DFT-r2SCAN gives Ir2PdZn4 (I4/mmm) a unit-cell edge length a of 5.957 Å and a length of lattice vector c of 5.920 Å. DFT-r2SCAN gives cubic AlCoIrMg (110) (#216) (16.8 Å film) (remark: doubtful) an electronic density of states near the Fermi level (within about 0.2 eV) of 0.374 states/eV per atom, a spin polarization ratio near the Fermi energy of -14.15 % and a max. atomic spin moment m$_{s}$ of 1.645 μB. r²SCAN+SOC predicts that the $\mathrm{V_{Au}}^{0}$ defect in orthorhombic AuPdPtMg (#47) (32-atom cell, from the pure elements) has a formation energy of 1.8 eV. DFT-PBEsol gives the $\mathrm{Cu_{Mg}}^{0}$ defect in trigonal CuAgIrY$_{3}$Mg$_{3}$ (#143) (27-atom cell) an electronic density of states near the Fermi level (within about 0.4 eV) of 0.739 states/eV per atom. DFT-PBEsol gives the (101) surface of Ta5Rh4Pd (P4/mmm) (11.2 Å film) an electronic density of states near the Fermi level (within about 0.2 eV) of 0.833 states/eV per atom. MS2 gives the (0001) surface of Na2Li2PbSb2 (R-3m) (8.4 Å film) a CBM depth below vacuum of 1.8 eV. DFT-HSE06 predicts that rhombohedral InTeS$_{2}$ (#166) has a computed band gap of 0.0 eV. PBEsol+DMFT predicts that monoclinic Ru$_{2}$BaO$_{8}$ (110) (#12) (14.1 Å film) has a largest persistent d-electron local moment in the paramagnet of 0.618 μB and a max. instantaneous d moment of 1.734 μB. PET-MAD-S 1.6 (machine-learned potential) gives trigonal Al$_{6}$P$_{5}$Sb (#156) an incompressibility of 74 GPa. DFT-PBEsol predicts that trigonal ordered Cs$_{1.5}$Rb$_{0.5}$K$_{0.5}$Na$_{0.5}$As (#156) has a volume per atom of 40 A^3/atom. DFT-r2SCAN predicts that the $\mathrm{H_{i}}^{0}$ defect in rhombohedral BiNa$_{2}$Cs (#166) (32-atom cell) has a displacement d$_{max}$ of the most displaced host atom of 1.023 Å. TM predicts that tetragonal ordered Hf$_{0.5}$Zr$_{0.5}$Ga (110) (#109) (5.4 Å film) has a vacuum work function of 4.8 eV. MN15 gives Na2Te3Mo3O16 (C2) a computed maximum gap around the Fermi energy of 5.745 eV and a computed energy gap between occupied and unoccupied states of 5.745 eV. Measurements on it find a band gap of 2.95 eV. vdW-DF-C09 gives trigonal Zn$_{4}$Mg$_{2}$S$_{5}$Te (#143) a computed maximum gap around the Fermi energy of 2.409 eV and a computed energy gap between occupied and unoccupied states of 2.409 eV. DFT-PBEsol predicts that Pd substituting for Ru in Ca2Ru2O7 (I41/amd) (1 in 8) has an electronic density of states near the Fermi level (within about 0.4 eV) of 0.632 states/eV per atom. MACE-MPA-0 (machine-learned potential) gives tetragonal NiNb$_{2}$ (#129) an elastic stiffness coefficient c$_{44}$ of 60.17 GPa, a ν$_{H}$ of 0.343, a polycrystalline P-wave velocity of 5.659 km s⁻¹, a polycrystalline shear wave velocity of 2.764 km s⁻¹ and an elastic-constant Debye temperature T$_{D}$ of 368.4 K. DFT-r2SCAN predicts that orthorhombic WNbTaSi$_{6}$ (#42) has a unit-cell edge length a of 4.605 Å, a b-axis length of 8.032 Å and a length of lattice vector c of 13.79 Å. DFT-HSE06 gives the $\mathrm{Pb_{As}}$ defect in trigonal ordered Hf$_{0.5}$Ti$_{0.5}$As$_{0.5}$P$_{0.5}$ (#164) (1 in 8) an energy of substitution of 2.6 eV. DFT-r2SCAN gives trigonal ordered Zr$_{0.5}$Ti$_{0.5}$NbN$_{2}$ (#156) a unit-cell edge length a of 3.014 Å and a length of lattice vector c of 10.88 Å. DFT-HSE06 predicts that monoclinic In$_{3}$Ni$_{7}$ (100) (#12) (13.0 Å film) has an electronic density of states near the Fermi level (within about 0.2 eV) of 0.504 states/eV per atom. DFT-HSE06 predicts that a (100) thin film of Au$_{2}$YbSi$_{2}$ (about 11 Å thick) has an electronic density of states near the Fermi level (within about 0.2 eV) of 0.342 states/eV per atom. MACE-MPA-0 (machine-learned potential) predicts that the $\mathrm{Br_{Sn}}$ defect in α-tin (1 in 32) (remark: doubtful) has an energy of substitution of 0.1 eV. DFT-HSE06 gives the $\mathrm{V_{Ca}}^{0}$ defect (site 1 of 2) in rhombohedral ordered CaSn$_{0.75}$Ge$_{0.25}$N$_{2}$ (#166) (32-atom cell, from the pure elements) (remark: doubtful: it includes the strain energy of another functional's geometry) a formation energy of 6.0 eV. DFT-r2SCAN gives the $\mathrm{V_{As}}^{0}$ defect (next to 2 Ga and 2 In) in monoclinic AlGa$_{3}$In$_{2}$As$_{6}$ (#3) (24-atom cell) (remark: doubtful) a total spin moment m$_{s}$ of the cell of 0.258 μB and a max. atomic spin moment m$_{s}$ of 0.029 μB.